Simulation summary

Crystal	Symmetry	System	Functional	Remark	Result	lab value
orthorhombic ZrNbMo2Si4	#47	-	PET-OMat-S (machine-learned potential)	-	lowest optical phonon at the zone centre (negative if imaginary) -127.3 cm⁻¹	-
SnSSe	-	sheet	HSE06@PBE	-	computed band gap 1.64 eV	-
Cd6Se5Te	Cm	-	Stillinger-Weber (force field)	-	bulk modulus 51 GPa	-
tetragonal B2CoNi	#123	-	MACE-MPA-0 (machine-learned potential)	-	volume 7.7 Å³/atom	-
monoclinic TiNbGeSi3	#5	-	GGA-PBEsol	-	density of states at the Fermi level 0.256 states/eV per atom	-
tetragonal SrO2	#139	-	r²SCAN	-	volume 14.0 Å³/atom	volume = 13.76 Å³/atom (diffraction)
tetragonal NbSi4C5	#119	-	SevenNet-0 (machine-learned potential)	-	volume 11.2 Å³/atom	-
orthorhombic NbCoCu	#74	+0.8% biaxial strain parallel to (001)	LDA	-	magnetic moment 0.00 μB/atom	-
Mg4HfN4	P-43m	-	HSEsol	-	computed smallest direct gap 3.773 eV	-
Ni3Ga	Pm-3m	-	GGA-PBEsol	-	density of states within about 0.2 eV of the Fermi level 0.932 states/eV per atom; mean Fermi velocity 2.365 10⁵ m/s; spin polarisation near the Fermi level -40.67 %; largest spin moment on one atom 0.258 μB; Drude plasma energy (mean over directions) 4.359 eV; resistivity times mean free path, ρλ (mean over directions) 9.406 10⁻¹⁶ Ω m²	-
monoclinic H3TeCCl3	#14	+1% strain applied along the [010] axis	r2SCAN+D3(BJ)	-	lattice constant a 10.20 Å; lattice constant b 6.384 Å; lattice constant c 10.56 Å; density 2.792 g/cm³; mean distance to the nearest neighbour 1.750 Å; shortest distance from Cl to its first shell of neighbours 2.381 Å	H3TeCCl3 (P21/c): a = 10.307 Å (crystal structure determination, on the paper's own axes)
domeykite (Cu3As)	-	-0.75% strain applied along the [001] axis	LDA	-	density of states within about 0.4 eV of the Fermi level 0.246 states/eV per atom; energy relative to the unstrained cell 0.264 meV/atom; uniaxial stress, positive in tension -0.761 GPa	-
TeSe3	P4/mmm	+1.6% uniaxial strain along [001], other dimensions held	GGA-PBEsol	doubtful	mean Fermi velocity 12.24 10⁵ m/s; energy relative to the unstrained cell 2.053 meV/atom	-
monoclinic InGa4N3Sb2	#8	-	GGA-PBEsol	-	density 6.162 g/cm³; mean distance to the nearest neighbour 2.110 Å; lattice constant a 11.01 Å; lattice constant b 3.247 Å; lattice constant c 11.07 Å; β of the conventional cell 112.3 °	-
tetragonal Rb2Mg2SbBi	#99	uniaxial ε_[001] = +2%, ε⊥ = 0	PET-MAD-S 1.6 (machine-learned potential)	-	lowest optical phonon at the zone centre (negative if imaginary) 58.95 cm⁻¹	-
cubic CdS	#216	-	GGA-PBEsol	-	volume 24.8 Å³/atom	volume = 24.81 Å³/atom (diffraction)
orthorhombic Ge2SiN4	#74	+1.8% shear, axes [001] and [100]	LDA	-	electron effective mass 0.38 m_e	-
rhombohedral TiTaCSi	#160	under 3 GPa	SevenNet-l3i5 (machine-learned potential)	-	volume 13.1 Å³/atom	-
LiCo5O8	Pmna	-	r²SCAN	-	largest spin moment on one atom 2.820 μB	-
full-Heusler Co2MnGa	-	-	GGA-PBEsol	-	lattice constant a 5.633 Å; density 9.013 g/cm³; mean distance to the nearest neighbour 2.439 Å; shortest distance from Mn to its first shell of neighbours 2.439 Å; longest distance from Mn to its first shell of neighbours 2.439 Å	a = 5.77 Å (L21, 298 K)
trigonal ReRu	#164	-	SevenNet-l3i5 (machine-learned potential)	-	formation energy -0.02 eV/atom	-
trigonal WFeP8	#163	-	GGA-PBE	-	formation energy -0.30 eV/atom	-
monoclinic Sc3InAlN5	#8	-	r²SCAN	-	volume 11.1 Å³/atom	-
PtAg3	Pm-3m	+0.75% biaxial strain in the (001) plane	EAM (force field)	-	energy relative to the unstrained cell 0.654 meV/atom; mean in-plane stress, positive in tension 0.856 GPa	-
trigonal Hg3SSeTe	#156	-	Stillinger-Weber (force field)	-	lowest optical phonon at the zone centre (negative if imaginary) 35.44 cm⁻¹	-
hcp Y	-	+1.2% biaxial strain parallel to (0001)	PET-OMat-S (machine-learned potential)	-	energy relative to the unstrained cell 1.866 meV/atom; mean in-plane stress, positive in tension 0.768 GPa	-
rhombohedral Zn2InSc3O8	#166	-	MACE-MPA-0 (machine-learned potential)	-	lowest optical phonon at the zone centre (negative if imaginary) 90.42 cm⁻¹	-
tetragonal ordered Ge0.5Si2.5N4	#82	-	GGA-PBEsol	-	electron effective mass 0.63 m_e	-
orthorhombic ordered W0.5Mo0.5	#65	+0.8% strain applied along the [001] axis	GGA-PBEsol	-	computed band gap 0.00 eV	-
orthorhombic CrCoBr4	#65	under 2 GPa	GGA-PBEsol	-	lattice constant a 8.215 Å; lattice constant b 8.418 Å; lattice constant c 3.757 Å; density 5.505 g/cm³; mean distance to the nearest neighbour 2.496 Å; shortest distance from Co to its first shell of neighbours 2.482 Å	-
tetragonal GeS2	#137	-	GW (G0W0@PBE)	-	computed band gap 2.24 eV	GeS2 (amorphous): optical gap = 3.2 eV (298 K, approximate)
LiAgTa2O6	R3	-1.5% biaxial strain in the (0001) plane	MACE-MPA-0 (machine-learned potential)	-	energy relative to the unstrained cell 3.972 meV/atom; mean in-plane stress, positive in tension -3.681 GPa	-